beta-NiAl, pressure: 4 GPa by DFT-PBE -> volume 11.8 A^3/atom [lab value: NiAl (Pm-3m) at ambient pressure: volume = 11.96 Å³/atom (diffraction)]
orthorhombic Pb4SSeTe2 (space group Pmm2, #25), ε_biax = +0.8% in the (001) plane by optB86b-vdW (remark: doubtful: the result may have an error that comes from the set-up or the analysis) -> CBM effective mass 0.18 m0
trigonal Sc2Ge2Te5 (space group P3m1, #156) by DFT (LDA) -> volume 27.1 A^3/atom
ThCr2Si2-type LaCo2P2, ferromagnetically ordered by AM05 -> magnetic moment per atom 0.14 μB per atom [lab value: LaCo2P2 (tetragonal, I4/mmm): saturation moment per atom = 0.156 μB (magnetic measurement)]
BiSb3S6, ultrathin sheet, strained -0.8% along both in-plane axes by PW91 -> IP 5.76 eV
cubic Na2Te (space group Fm-3m, #225), uniaxial strain ∥ [111]: +2.4%, transverse dimensions constant by DFT-PBE -> total energy per atom referenced to zero strain 1.964 meV atom⁻¹, uniaxial tensile stress (negative in compression) 0.779 GPa
monoclinic Ti2V2Si3Hf (space group Pm, #6) by DFT-PBE -> formation energy from the elements -0.38 eV/atom
Th (space group Fm-3m), started as fcc by SevenNet-l3i5 (machine-learned potential) -> volume 32.1 A^3/atom [lab value: volume = 32.86 Å³/atom (diffraction)]
VMoTe2 (space group P-3m1) by DFT (r2SCAN) (remark: doubtful: it includes the strain energy of another functional's geometry) -> formation energy from the elements -0.13 eV/atom
trigonal ReMoS3Se (space group P3m1, #156) by optB88-vdW -> formation energy from the elements -0.67 eV/atom
orthorhombic TiO2 (space group Pnma, #62), +3% biaxial strain in (001), no Poisson relaxation by DFT-PBE -> total energy per atom referenced to zero strain 19.02 meV atom⁻¹, average of the two in-plane principal stresses (tension taken as positive) 6.416 GPa
rutile VO2 (space group P42/mnm), started as rutile by SevenNet-l3i5 (machine-learned potential) (remark: doubtful: it relaxed to a cell whose proportions differ from the given one's by over 8%) -> volume 10.3 A^3/atom [lab value: volume = 9.77 Å³/atom (diffraction)]
CdZnO2 (space group P3m1) by PET-OMAD-S (machine-learned potential) -> volume 13.8 A^3/atom
B2 TiPd by DFT (r2SCAN) -> density of states within about 0.2 eV of the Fermi energy 1.398 states/eV per atom, mean Fermi velocity ⟨v_F⟩ 3.824 10⁵ m/s
rhombohedral RbLi6BiO6 (space group R-3m, #166), at the lattice parameters of KLi6BiO6 by PBE0@PBE -> calculated minimum vertical band gap 3.813 eV
rhombohedral MgCdSn2O6 (space group R3, #146) by DFT-PBEsol -> CBM effective mass 0.22 m0
orthorhombic Al3GaSb2As2 (space group Cmm2, #35), ε_biax = +1.2% in the (001) plane by DFT-PBEsol -> directional harmonic mean hole mass ⟨1/m_h*⟩⁻¹ 0.156 m0, total energy per atom referenced to zero strain 2.063 meV atom⁻¹, average of the two in-plane principal stresses (tension taken as positive) 1.075 GPa
CuZnCl4 (space group P-4m2) by PBE+D3(BJ) -> magnetic moment per atom 0.15 μB per atom
Pt (space group Fm-3m) by DFT-PBEsol -> density of states within about 0.2 eV of the Fermi energy 1.777 states/eV per atom, mean Fermi velocity ⟨v_F⟩ 4.330 10⁵ m/s, VRH shear modulus G 68.71 GPa, E_VRH 191.2 GPa, C11 364.3 GPa, C12 257.1 GPa [lab value: shear modulus = 61 GPa (polycrystal, 291 K, pure, cast), Young's modulus = 173 GPa (fcc, 293 K), C11 = 347 GPa (fcc), C12 = 251 GPa (fcc)]
cubic SrTiO3 (space group Pm-3m), +1% uniaxial strain along [001] by r2SCAN+D3(BJ) -> total energy per atom referenced to zero strain 1.119 meV atom⁻¹, uniaxial tensile stress (negative in compression) 2.987 GPa
trigonal Te (space group P3121) by optB88-vdW -> volume 35.8 A^3/atom [lab value: volume = 33.94 Å³/atom (diffraction)]
InGaP2 (space group P3m1), +2% uniaxial strain along [0001], other dimensions held by GFN1-xTB (tight binding) -> total energy per atom referenced to zero strain 4.320 meV atom⁻¹, uniaxial tensile stress (negative in compression) 2.816 GPa
orthorhombic Si2GeO6 (space group C222, #21), -2% [100] uniaxial strain by PBEsol+D3 (remark: doubtful) -> directional harmonic mean hole mass ⟨1/m_h*⟩⁻¹ 2.432 m0
calcite-type AlBO3, ε_biax = -3% in the (0001) plane by PET-OMat-S (machine-learned potential) -> total energy per atom referenced to zero strain 26.70 meV atom⁻¹, average of the two in-plane principal stresses (tension taken as positive) -18.93 GPa
trigonal GeSi3C3Sn (space group P3m1, #156) by r2SCAN+rVV10 -> density of states within about 0.2 eV of the Fermi energy 0.124 states/eV per atom
orthorhombic BaPbZr2O6 (space group Amm2, #38), ε_biax = -1.2% in the (001) plane by DFT-PBEsol -> total energy per atom referenced to zero strain 3.858 meV atom⁻¹, average of the two in-plane principal stresses (tension taken as positive) -3.419 GPa
orthorhombic HgBe3S2Se2 (space group Pmm2, #25), ε_biax = +1% in the (010) plane by DFT (r2SCAN) -> total energy per atom referenced to zero strain 1.810 meV atom⁻¹, average of the two in-plane principal stresses (tension taken as positive) 1.630 GPa
orthorhombic LaV2GeSi (space group Imma, #74) by DFT-PBE -> max. atomic spin moment m_s 0.000 μB
CaS3 (space group Pmm2), at 1 GPa by optB86b-vdW -> mean Fermi velocity ⟨v_F⟩ 13.21 10⁵ m/s
MnFe (space group P4/mmm), +1.6% uniaxial strain along [001] by MEAM (force field) -> total energy per atom referenced to zero strain 0.732 meV atom⁻¹, uniaxial tensile stress (negative in compression) 1.249 GPa
tetragonal Sr2H2ClBr (space group P4mm, #99), applied [110]–[001] shear of +4.5% by SevenNet-l3i5 (machine-learned potential) -> total energy per atom referenced to zero strain 2.790 meV atom⁻¹, shear stress 0.932 GPa
GaAl2PAs2 (space group Cm) by GFN1-xTB (tight binding) -> volume 22.1 A^3/atom